| crystal | space group | case | functional | remark | result | experiment |
|---|---|---|---|---|---|---|
| ordered Mg₀.₇₅Cd₀.₂₅O | #221 | - | HSE06@PBE | - | calculated direct gap E_g,dir 4.768 eV | - |
| Co | Fm-3m | - | revTPSS | - | density of states within about 0.2 eV of the Fermi energy 1.081 states/eV per atom; avg. Fermi velocity v_F 4.011 10⁵ m/s; spin polarisation in the vicinity of the Fermi level -72.65 %; highest spin moment of any atom 1.653 μ_B | Co (cubic close-packed (fcc), nanocrystalline, Fm-3m): ordered moment 1.8 μB (film, 21.6 nm, for Co, 300 K, SQUID magnetometry) |
| Ag1 Al5 Se8 | #216 | ε_biax = -3% in the (001) plane | GGA-PBE | - | electron band mass 0.14 m_e | - |
| Hg1 Se2 Sn1 | #8 | (001) plane strained biaxially by +1%, remaining dimensions unchanged | PBE+D3(BJ) | doubtful: the gap is so narrow that the bands may be crossed or inverted | calculated direct gap E_g,dir 0.384 eV | - |
| Al4 N3 Sb1 | #156 | - | r2SCAN+D3(BJ) | doubtful: the cell may not be fully relaxed | ΔH_f -0.76 eV atom⁻¹ | - |
| Pt3 S1 Se5 | #156 | - | DFT-LDA | - | density of states within about 0.2 eV of the Fermi energy 0.236 states/eV per atom | - |
| MgSnO3 | R3m | +2% biaxial strain in the (0001) plane | rev-vdW-DF2 | without LO-TO splitting | ω_max(Γ) 628 cm⁻¹ | - |
| Ba1 O9 Sr2 Zr3 | #65 | - | WC | - | atomic volume 14.3 Å³/atom | - |
| NaLiNb2O6 | R3 | - | GGA-PBE | without LO-TO splitting | ω_max(Γ) 873 cm⁻¹ | - |
| ordered Ge₁.₅Si₁.₅N₄ | #9 | at 20 GPa | r2SCAN+D3(BJ) | doubtful | hole conductivity effective mass (directional harmonic mean) 1.375 m_e | - |
| S5 Se1 Sn3 | #156 | ε_biax = -2.25% in the (0001) plane | PBE+D3(BJ) | - | lattice constant a 3.613 angstrom; c 17.85 angstrom; crystallographic density D_x 4.901 g/cm3; average distance from each atom to its closest neighbor 2.579 angstrom; shortest S–neighbor distance in the first coordination shell 2.567 angstrom; maximum distance from S to its first-shell neighbors 2.571 angstrom | - |
| ordered Hf₀.₂Ti₀.₈N | #87 | [001] axis strained uniaxially by +3% | MACE-MPA-0 (machine-learned potential) | - | atomic volume 10.3 Å³/atom | - |
| Ga1 In2 Sb3 | #8 | - | LAK | - | calculated direct gap E_g,dir 0.288 eV | - |
| ordered WSe₁.₅Te₀.₅ | - | freestanding sheet, biaxially strained in plane by -2% | GGA-PBE | - | average distance from each atom to its closest neighbor 2.567 angstrom; vertical distance between the top and bottom atoms 3.619 angstrom; shortest Te–neighbor distance in the first coordination shell 2.717 angstrom; maximum distance from Te to its first-shell neighbors 2.717 angstrom | - |
| alumotantite (aluminium tantalate) | - | - | GGA-PBE | - | atomic volume 10.3 Å³/atom | volume 10.06 Å³/atom (diffraction) |
| MgZnO2 | P-6m2 | -0.8% uniaxial strain along [0001] | PET-OMAD-S (machine-learned potential) | - | lowest zone-center optical phonon frequency (negative if imaginary) 195.1 cm⁻¹ | - |